Computed values

- Ta2W (P4/mmm): r²SCAN mean atomic volume 17.2 Å³/atom
- MnFeCo2Si2 (P21/c), 2 + 2 superlattice: GGA-PBEsol mean atomic volume 11.2 Å³/atom
- Mg2LiY (P4/mmm), 2 + 2 superlattice: GGA-PBEsol mean atomic volume 23.8 Å³/atom
- IrSn4 (Ccce): mBEEF mean atomic volume 22.7 Å³/atom; vs lab value: IrSn4 (I41/acd): volume 22.66 Å³/atom (diffraction)
- BaPt2BiSb (P21/m): r²SCAN mean atomic volume 25.3 Å³/atom
- ordered YSn0.5Ge0.5 (Amm2), 3 + 3 superlattice: r²SCAN mean atomic volume 25.1 Å³/atom
- Sr3Pb3N2Bi2 (P-6m2), 1 + 1 superlattice: PET-OMAD-S (machine-learned potential) mean atomic volume 26.7 Å³/atom
- TiMnV4Mo2 (Pmmm), 1 + 1 superlattice: r²SCAN mean atomic volume 13.8 Å³/atom
- BaSrAg4Pd2 (C2/m), 2 + 2 superlattice: GGA-PBEsol mean atomic volume 22.3 Å³/atom
- ScNi (Pm-3m): GGA-PBEsol mean atomic volume 15.2 Å³/atom; vs lab value: volume 15.94 Å³/atom (diffraction)
- NbMoRu2Co2 (P-6m2), 1 + 1 superlattice: MACE-MPA-0 (machine-learned potential) mean atomic volume 13.7 Å³/atom
- MgMnSe2 (P4/mmm), 3 + 3 superlattice: PET-OMat-S (machine-learned potential) (remark: not the ground state) mean atomic volume 20.6 Å³/atom
- ordered Hf0.5Zr0.5AgSn2 (P4mm): r²SCAN mean atomic volume 21.4 Å³/atom
- LiAu2 (Fd-3m): GGA-PBEsol mean atomic volume 18.8 Å³/atom
- Hf2B (R-3m): r²SCAN mean atomic volume 16.1 Å³/atom
- LaYAg2 (Fm-3m): GGA-PBEsol mean atomic volume 24.8 Å³/atom
- ordered HfSi0.5Ge0.5O4 (P2/c), 2 + 2 superlattice: HSE mean atomic volume 11.1 Å³/atom
- BaMgO4 (C2): r²SCAN mean atomic volume 13.5 Å³/atom
- AuInGeS4 (I-4): SevenNet-l3i5 (machine-learned potential) mean atomic volume 23.8 Å³/atom
- Cu2CdGeS4 (I-42m): PET-OMAD-S (machine-learned potential) mean atomic volume 19.3 Å³/atom; vs lab value: Cu2CdGeS4 (Pmn21): volume 19.85 Å³/atom (diffraction)
- TaVNi6 (P21/m), 2 + 2 superlattice: GGA-PBEsol mean atomic volume 11.4 Å³/atom
- CsKCeI5Br (Cm), 2 + 2 superlattice: r²SCAN mean atomic volume 46.0 Å³/atom
- MgPb2SnS4 (C2/m): r²SCAN mean atomic volume 23.9 Å³/atom
- Zr2CuAsP (P3m1), 4 + 4 superlattice: GGA-PBEsol mean atomic volume 16.8 Å³/atom